crystal	space group	system	theory	remark	result	experiment
Cd2MnS3	P6_3mc	+2% biaxial strain parallel to (11-20)	PET-OMat-S (machine-learned potential)	not the ground state	volume per atom 25.3 Å³/atom	-
AuRhO2	P63/mmc	-	M05-2X	-	computed band gap 5.16 eV	-
GaTi3Zn2	P-3m1	-	PET-OMat-S (machine-learned potential)	doubtful: the cell is unstable against strain in DFT	bulk modulus B 113 GPa	-
HgSe2Sn	R3m	-	DD-r²SCANH	-	computed lowest direct bandgap 0.770 eV	-
IF3	Cmc21	at 2 GPa	rVV10	-	longest F bond length in the first coordination shell 2.510 angstrom; relative change in volume ΔV/V_0 -8.110 %	-
Nb2VCN2	Cm	-	PET-OMat-S (machine-learned potential)	-	volume per atom 10.5 Å³/atom	-
NaHS	I4/m	-1.2% biaxial strain in the (001) plane	DFT-r2SCAN	-	static dielectric constant ε_0 9.0	-
B1 tantalum carbide	-	uniaxial strain ε = +3% along [111]	LAK	-	volume per atom 11.5 Å³/atom	unstrained TaC (Fm-3m): volume 11.04 Å³/atom (diffraction)
ordered InP0.75Sb0.25	R3m	-	DFT-PBEsol	-	G_VRH 26.34 GPa; modulus of elasticity (Hill average) 68.64 GPa; single-crystal elastic constant C11 97.45 GPa; single-crystal elastic constant C12 41.62 GPa; single-crystal elastic constant C13 33.88 GPa; single-crystal elastic constant C33 109.4 GPa	-
AgAlMo3Nb3	R3	-	MACE-MPA-0 (machine-learned potential)	-	ΔE_f 0.01 eV atom⁻¹	-
AlBP2	P-4m2	-	PET-MAD-S 1.6 (machine-learned potential)	-	volume per atom 15.8 Å³/atom	-
BiNa2O6Ta	R3	-0.8% biaxial strain parallel to (10-10)	DD-r²SCANH	-	computed lowest direct bandgap 3.679 eV	-
Co4Cu5	I4/mmm	-	DFT-r2SCAN	doubtful: the cell isn't fully relaxed	DOS near E_F (about ±0.2 eV) 0.687 states/eV per atom; degree of spin polarisation around E_F -58.48 %; largest atomic spin magnetic moment 1.954 μ_B	-
Al4Co5Ge	P4/mmm	uniaxial strain ε = -0.5% along [001]	DFT-r2SCAN	-	lowest optical-branch frequency at the BZ center (negative for an imaginary mode) 94.03 cm⁻¹	-
Ga2YZn2	I4/mmm	at 1.5 GPa	DFT-r2SCAN	-	cell parameter a 4.070 angstrom; unit cell dimension c 10.64 angstrom; density 6.763 g cm⁻³; avg. NN distance r_NN 2.569 angstrom; minimum first-shell coordination distance d_min of Ga 2.520 angstrom; longest Ga bond length in the first coordination shell 2.520 angstrom	-
B11 AuTi	-	-	DFT-PBEsol	-	volume per atom 16.4 Å³/atom	AuTi (Pm-3m): volume 17.23 Å³/atom (diffraction)